First-principles data

Q: What does DFT-PBEsol give for Bi$_\text{Ca}$ in beta-calcium nitride (1/18 substitution)?
A: The substitutional energy is 2.5 eV.

Task: estimate the DFT-PBEsol result for the (010) surface of BeHg4Te5 (space group Cm) (6.7 Å film).
Answer: surface energy γ 0.2 J m⁻²

Q: What does DFT-PBEsol give for Mg5Sc4 (space group I4/mmm)?
A: The bulk modulus is 47 GPa.

Q: What does DFT (LDA) give for a (11$\bar{2}$0)-oriented surface of MgS$_{2}$ (space group R$\bar{3}$m, #166) (film thickness 5.9 Å)?
A: The electron affinity χ is 4.0 eV.

Task: estimate the optB88-vdW result for the (010) surface of Li5NBr2 (space group Immm) (6.0 Å film).
Answer: electron affinity χ 2.5 eV

Q: What does DFT-HSE06 give for a (010)-oriented surface of Ti$_{2}$TaMo$_{6}$ (space group C2/m, #12) (film thickness 19.8 Å)?
A: The E$_{vac}$ − E$_{F}$ is 4.8 eV.

Q: What does vdW-DF-C09 give for monoclinic nickel(II) tungstate (remark: not the ground state)?
A: The largest atomic spin magnetic moment is 1.523 Bohr magnetons.
As measured, it has an ordered moment of 2.25 μB (for Ni, by neutron diffraction, on a single crystal).

Task: estimate the r2SCAN+SOC result for Pt$_\text{Rh}$ (site 1 of 3) in Sc$_{2}$Ir$_{3}$Rh$_{3}$B$_{4}$ (space group P2/m, #10) (1/6 substitution).
Answer: electronic DOS in a window of about ±0.4 eV centered on the Fermi energy 0.360 states/eV per atom

Task: estimate the vdW-DF2 result for Cd$_\text{Sn}$ (next to 4 Ag and 8 Cu) in Ag$_{3}$Cu$_{3}$Sn$_{2}$ (space group P4mm, #99) (1/8 substitution) (remark: doubtful: it includes the strain energy of another functional's geometry).
Answer: substitutional energy -0.4 eV

Task: estimate the DFT-PBEsol result for V$_{2}$AgS$_{4}$ (space group Imm2, #44).
Answer: volume 18 Å^3/atom

Task: estimate the DFT-PBEsol result for a (11$\bar{2}$0)-oriented surface of niobium subcarbide (Nb$_{2}$C) (space group P$\bar{3}$m1, #164) (film thickness 4.7 Å).
Answer: E$_{vac}$ − E$_{F}$ 3.5 eV

Q: What does DFT-r2SCAN give for InGa$_{2}$AlAs$_{4}$ (space group C2, #5)?
A: The effective mass of electrons is 0.07 m_0.

Task: estimate the optB88-vdW result for neutral Ca$_\text{Zn}$ in CaLaZn (space group I4mm, #107) (27-atom simulation cell, with respect to the elemental phases) (remark: doubtful: it includes the strain energy of another functional's geometry).
Answer: E$_{f}$ 1.1 eV

Task: estimate the DFT-PBEsol result for a (001)-oriented surface of Ru$_{5}$PdGa$_{6}$ (space group Immm, #71) (film thickness 12.7 Å).
Answer: electronic DOS in a window of about ±0.2 eV centered on the Fermi energy 0.910 states/eV per atom

Q: What does MACE-MPA-0 (machine-learned potential) give for neutral V$_\text{S}$ (site 3 of 4) in CdZnSSe (space group R3m, #160) (48-atom simulation cell, with respect to the elemental phases)?
A: The E$_{f}$ is 2.3 eV.

Q: What does DFT-PBEsol give for Cd$_\text{Pd}$ (site 1 of 2) in YPd$_{4}$Au$_{3}$ (space group Pmma, #51) (1/16 substitution)?
A: The a-axis length is 9.257 angstrom, the length of lattice vector b is 5.902 angstrom, the unit cell dimension c is 4.911 angstrom, the average bond length at the dopant site (12 nearest neighbors) is 2.897 angstrom and the relative change in volume per atom is 0.943 %.

Task: estimate the DFT-r2SCAN result for a (010)-oriented surface of WInO$_{4}$ (space group Cmmm, #65) (film thickness 7.0 Å).
Answer: E$_{vac}$ − E$_{F}$ 4.5 eV

Q: What does rVV10 give for Se$_\text{Br}$ in Sn$_{3}$Br$_{2}$I$_{4}$ (space group P$\bar{3}$m1, #164) (dopant: Se, 25%) (remark: doubtful: the moment doesn't fit the electron count, so bands are partly filled on this k-mesh)?
A: The total magnetic moment per cell is 0.520 Bohr magnetons and the largest atomic spin magnetic moment is 0.228 Bohr magnetons.

Task: estimate the DFT (LDA) result for a (110)-oriented surface of Zr$_{4}$ZnIn (space group C2/m, #12) (film thickness 14.5 Å).
Answer: electronic DOS in a window of about ±0.2 eV centered on the Fermi energy 0.803 states/eV per atom

Q: What does DFT-r2SCAN give for a (100)-oriented surface of ordered In$_{0.2}$Al$_{0.8}$Sb (space group I$\bar{4}$, #82) (film thickness 19.7 Å)?
A: The ionization potential is 4.9 eV.

Q: What does PET-OMat-S (machine-learned potential) give for Sn$_\text{Al}$ (site 1 of 3) in Cu$_{3}$GaAl$_{2}$Se$_{6}$ (space group C2, #5) (1/8 substitution)?
A: The substitutional energy is 1.9 eV.

Q: What does vdW-DF-cx give for a (11$\bar{2}$0)-oriented surface of lanthanum fluoride sulfide (LaSF) (space group P$\bar{6}$m2, #187) (film thickness 4.1 Å) (remark: doubtful: it includes the strain energy of another functional's geometry)?
A: The surface energy γ is 0.7 J m⁻².

Task: estimate the DFT-HSE06 result for Sn4Ge11Si (space group P3m1).
Answer: electronic DOS in a window of about ±0.4 eV centered on the Fermi energy 0.078 states/eV per atom

Q: What does r2SCAN+rVV10 give for CoPtCu$_{4}$ (space group P$\bar{3}$m1, #164) (remark: doubtful: it includes the strain energy of another functional's geometry)?
A: The formation energy per atom is 0.0 eV atom⁻¹.

Task: estimate the OFR2 result for Co$_{2}$NiCu$_{3}$ (space group P3m1, #156) (remark: doubtful: it includes the strain energy of another functional's geometry).
Answer: formation energy per atom 0.1 eV atom⁻¹

Q: What does MACE-MPA-0 (machine-learned potential) give for S$_\text{Se}$ in kesterite-type CZTSe (1/20 substitution)?
A: The substitutional energy is -0.1 eV.

Q: What does SCAN+rVV10 give for a (11$\bar{2}$0)-oriented surface of SrNiTeO$_{6}$ (space group P312, #149) (film thickness 5.0 Å)?
A: The electron affinity χ is 5.6 eV.

Q: What does SCAN+rVV10 give for ordered PtSe$_{1.5}$S$_{0.5}$ (space group P$\bar{3}$m1, #164)?
A: The volume is 21 Å^3/atom.

Task: estimate the SevenNet-0 (machine-learned potential) result for a (001)-oriented surface of scheelite rubidium perrhenate (film thickness 9.7 Å).
Answer: surface energy γ 0.1 J m⁻²

Task: estimate the DFT-PBEsol result for tetragonal Cu<sub>2</sub>AuMg (space group I4/mmm, #139).
Answer: bulk modulus 124 GPa

Q: What does DFT-HSE06 give for Pt$_\text{Au}$ in ZrAuAl$_{2}$ (space group P4/mmm, #123) (1/8 substitution)?
A: The electronic DOS in a window of about ±0.4 eV centered on the Fermi energy is 0.331 states/eV per atom.

Q: What does r2SCAN0 give for BaSrTl$_{4}$O$_{4}$ (space group P2/m, #10)?
A: The theoretical band-gap energy is 3.0 eV.